DFT results

formula, space group, theory, total (electronic + ionic) dielectric constant, experiment
KLa2NbO6, "P21/c, no. 14", HSE06, 38.4, -
CsErSe2, "R-3m, no. 166", HSEsol, 11.6, -
SrCu2O2, "I41/amd, no. 141", r2SCAN, 13.5, -
SrCa3O4, "R-3m, no. 166", r2SCAN, 15.0, -
double perovskite Sr2LuRuO6, -, "r2SCAN, with HSE06's ε∞", 22.4, -
AlGeO3, "P-31m, no. 162", r2SCAN, 7.9, -
Mo2As2O9, Pbcn, r2SCANh, 13.4, -
Y3GaS6, "Cmc21, no. 36", r2SCAN, 12.8, -
ScNb2O6, "P21/c, no. 14", PBEsol+U, 31.7, -
Ca2TaMoO6, "P21/m, no. 11", "r2SCAN+U, with HSE06's ε∞", 26.4, -
La3Cu3Bi4, I-43d, r2SCAN, 31.3, -
BaZn2O3, "Immm, no. 71", r2SCAN, 24.4, -
1:2 ordered perovskite barium magnesium niobium oxide, -, r2SCAN, 39.1, "static permittivity 32 (complex perovskite, ceramic, microwave frequency)"
ilmenite CdTiO3, R-3, r2SCANh, 19.9, "static permittivity 20 (powder, along c, infrared reflectance)"
ScSbTe3, "R3m, no. 160", r2SCAN+rVV10, 44.6, -
gamma-Fe2WO6, -, "r2SCAN+U, with HSE06's ε∞", 23.1, -
NiGeO3, R-3, "r2SCAN, with HSE06's ε∞", 10.6, -
La3SbO7, "Cmcm, no. 63", r2SCANh, 30.2, -
CuZn3InS5, "P1, no. 1", r2SCANh, 8.7, -
CsCl-type magnesium monoxide, -, PBE0, 91.4, MgO (Fm-3m): static permittivity 10 (298 K)
Li2GeF6, P42/mnm, r2SCAN0, 6.0, -
strontium pyrotantalate, "C2/m, no. 12", r2SCAN, 9.7, -
WMoO4, "Cmmm, no. 65", "r2SCAN+U, with HSE06's ε∞", 31.6, -
Ti3GeO8, "C222, no. 21", r2SCAN, 27.7, -